{"formula": "tin sulfide (SnS)", "sg": "P4/nmm, no. 129", "xc": "r²SCAN, of the electrons alone, at long wavelengths", "birefringence": 0.762, "refractive index": 3.630, "lab value": "SnS (orthorhombic): refractive index = 3.6 (single crystal, infrared, extrapolated to zero wavelength, excluding lattice and free-carrier parts, infrared reflection)"}
{"formula": "titanium molybdenum boride (TiMoB4)", "sg": "P6/mmm, no. 191", "xc": "PBEsol, harmonic", "lowest optical phonon at Γ (negative if imaginary) by PBEsol [cm⁻¹]": 190, "highest phonon at Γ without the LO shift by PBEsol [cm⁻¹]": 857, "lowest phonon among the waves that double the cell (negative if imaginary) by PBEsol [cm⁻¹]": 100, "most imaginary phonon (negative, or 0 if there is none) by PBEsol [cm⁻¹]": 0, "top of the phonon spectrum by PBEsol [cm⁻¹]": 902, "mean phonon frequency by PBEsol [cm⁻¹]": 505}
{"formula": "calcite-type FeBO3", "xc": "a learned potential, at 300 K with vibrations, on a structure that the potential relaxed and DFT didn't", "volume at 300 K with vibrations by a learned potential [Å³ per atom]": 8.93, "lab value": "volume = 8.95 Å³/atom (diffraction)"}
{"formula": "Cs2CrSnBr6", "sg": "P4/mmm", "xc": "r²SCAN+rVV10", "volume [Å³ per atom]": 33.8}
{"formula": "ScSI", "sg": "Pmmn", "xc": "DD-RSH-CAM with spin-orbit coupling", "theoretical band gap [eV]": 2.95}
{"formula": "lanthanum indium germanide (La3In4Ge)", "sg": "I4/mcm, no. 140", "xc": "DFT-r2SCAN", "volume [Å³ per atom]": 28.7}
{"formula": "lead tin iodide (PbSnI4)", "sg": "Pmm2, no. 25", "xc": "HSE06+D3", "theoretical least direct gap [eV]": 1.96, "theoretical band gap with spin-orbit coupling [eV]": 1.51, "density [g/cm³]": 5.73, "energy above competing phases [meV/atom]": 43}
{"formula": "AsOI", "sg": "P21", "xc": "r²SCAN+D4", "density [g/cm³]": 4.48, "energy above competing phases [meV/atom]": 27}
{"formula": "CaAgBi", "sg": "Pnma", "xc": "DFT-r2SCAN", "formation energy [eV per atom]": -0.64}
{"formula": "Mg3NF3", "sg": "Pm-3m", "xc": "DFT-r2SCAN", "theoretical band gap [eV]": 4.47}
{"formula": "Rb3BaSbTe", "sg": "P-6m2, no. 187", "xc": "r²SCAN+rVV10", "net magnetic moment [μB per atom]": 0.00}
{"formula": "K2SrCdSb2", "sg": "Pmc21", "xc": "r²SCAN+rVV10", "net magnetic moment [μB per atom]": 0.00}